Formula	Symmetry	System	Functional	Remark	Result	lab value
Ta5Al2C3	#166	(0001) in-plane biaxial strain of -2%	MACE-MPA-0 (machine-learned potential)	-	energy difference ΔE with respect to the unstrained lattice 16.52 meV/atom; average in-plane stress (σxx + σyy)/2 (tensile > 0) -9.995 GPa	-
Au2PbHfO4	#164	-	PBEsol	doubtful	density of electronic states g(E) within roughly 0.2 eV on either side of the Fermi level 0.175 states/eV per atom	-
Rb2MnSe2	#72	(100) in-plane biaxial strain of +1.2%	PBE	-	V/N 35 Å³ per atom	unstrained Rb2MnSe2 (Ibam): volume = 33.13 Å³/atom (diffraction)
magnesium antimonide	#224	-	PBE	-	formation energy -0.3 eV atom⁻¹	Mg3Sb2 (P-3m1): formation enthalpy = -68.1 kcal/mol
InBSb2	R3m	-	LAK	doubtful	⟨vF⟩ 4.233 10⁵ m/s	-
tetragonal perovskite lead titanate	-	(001) in-plane biaxial strain of -1.5%	GW (G0W0@PBE)	-	calculated Eg (direct) 4.232 eV	-
Zn6S5Te	#8	uniaxial [100] strain of -2%	PET-OMAD-S (machine-learned potential)	-	energy difference ΔE with respect to the unstrained lattice 2.137 meV/atom; uniaxial stress σ (positive in tension) -1.653 GPa	-
rhombohedral bismuth	#166	(0001) in-plane biaxial strain of -0.5%	r2SCAN	-	V/N 37 Å³ per atom	unstrained Bi (R-3m): volume = 35.07 Å³/atom (78 K, diffraction)
InGa2SbAs2	#156	-	PBE	doubtful	density of electronic states g(E) within roughly 0.2 eV on either side of the Fermi level 0.031 states/eV per atom	-
VZrCN	R3m	-	PET-OMAD-S (machine-learned potential)	without LO-TO splitting	maximum zone-center phonon frequency (no LO-TO splitting) 637 cm⁻¹	-
Ga2InBAs4	#6	-	PET-OMAD-S (machine-learned potential)	-	frequency of the lowest Γ-point optical mode (negative values denote imaginary frequencies) 35.15 cm⁻¹	-
BaSr2P2O8	R-3m	+3% biaxial strain in the (0001) plane	SevenNet-l3i5+D3(BJ) (machine-learned potential)	-	V/N 14 Å³ per atom	-
C15 TaV2	Fd-3m	+2% uniaxial strain along [001], other dimensions held	MACE-MPA-0 (machine-learned potential)	-	frequency of the lowest Γ-point optical mode (negative values denote imaginary frequencies) 124.1 cm⁻¹	-
C15 ZrW2	-	(001) in-plane biaxial strain of +1.5%	PBE	-	density of electronic states g(E) within roughly 0.2 eV on either side of the Fermi level 0.474 states/eV per atom; energy difference ΔE with respect to the unstrained lattice 7.561 meV/atom; average in-plane stress (σxx + σyy)/2 (tensile > 0) 4.361 GPa	-
Li8TiGeO8	#38	keeping the Li8SiGeO8 lattice	PBE	-	me* 1.14 m_e	-
KScSn2O6	#123	-	r2SCAN	doubtful: it includes the strain energy of another functional's geometry	formation energy -2.1 eV atom⁻¹	-
silica	#70	uniaxial [001] strain of +3.6%	PBEsol	-	distance from oxygen to the furthest atom in its first coordination sphere 1.630 angstrom; avg. transverse strain εT -1.456 %	-
K3TaNb2O9	#65	-	PET-OMat-S+D3(BJ) (machine-learned potential)	-	V/N 13 Å³ per atom	-
BaCaTi2O6	P4/mmm	+1.5% biaxial strain in the (001) plane	rigid-ion Morse (force field)	-	energy difference ΔE with respect to the unstrained lattice 4.146 meV/atom; average in-plane stress (σxx + σyy)/2 (tensile > 0) 3.580 GPa	-
LaB12Si	P4/mmm	-	SevenNet-l3i5 (machine-learned potential)	-	frequency of the lowest Γ-point optical mode (negative values denote imaginary frequencies) -242.2 cm⁻¹	-
BCT-zinc oxide	-	uniaxial [001] strain of +2%	PBE	-	calculated band gap 0.8 eV	unstrained ZnO (P63mc): band gap = 3.2 eV (bulk)
WMoRu6	#187	-	PBE	-	density of electronic states g(E) within roughly 0.2 eV on either side of the Fermi level 1.045 states/eV per atom; Voigt–Reuss–Hill shear modulus 169.4 GPa; Young's modulus (Voigt–Reuss–Hill average) 428.8 GPa; single-crystal elastic constant C11 516.0 GPa; single-crystal elastic constant C12 198.9 GPa; single-crystal elastic constant C13 181.6 GPa	-
W4Ag3	#42	uniaxial [001] strain of -4.5%	SevenNet-l3i5 (machine-learned potential)	-	V/N 17 Å³ per atom	-
Pb2SeTe	#156	-	AM05	-	calculated Eg (direct) 1.034 eV	PbSe0.5Te0.5 (alloy, Fm-3m): band gap = 0.3 eV (300 K, optical gap)
AgGaSiO4	#24	pressure: 3 GPa	B3LYP	-	calculated Eg (direct) 3.197 eV	-
Pd	Fm-3m	-	GFN1-xTB (tight binding)	-	V/N 16 Å³ per atom	volume = 14.71 Å³/atom (diffraction)
germanium monosulfide	-	freestanding sheet	HSEsol	-	EA 3.1 eV	-
Zr4S5Se3	-	freestanding sheet	GFN1-xTB (tight binding)	-	calculated Eg (direct) 0.818 eV	-
CsK	#221	(001) in-plane biaxial strain of -2%	PBEsol	doubtful: the differences between the cells may be largely numerical noise or rounding; without LO-TO splitting	maximum zone-center phonon frequency (no LO-TO splitting) 60 cm⁻¹	-
H2CoSeO5	#15	-3% (001) biaxial strain, out-of-plane dimension fixed	PET-OMat-S (machine-learned potential)	-	energy difference ΔE with respect to the unstrained lattice 9.747 meV/atom; average in-plane stress (σxx + σyy)/2 (tensile > 0) -4.955 GPa	-
aluminum phosphate	#186	(0001) in-plane biaxial strain of -2.4%	PBE	doubtful	direction-averaged hole mass mh (harmonic mean) 1.605 m_e; energy difference ΔE with respect to the unstrained lattice 14.21 meV/atom	-
h-boron nitride	-	+0.75% shear deformation between [11-20] and [1-100]	rev-vdW-DF2	-	calculated band gap 3.5 eV	unstrained BN (hexagonal, P63/mmc): band gap = 6.4 eV (approximate)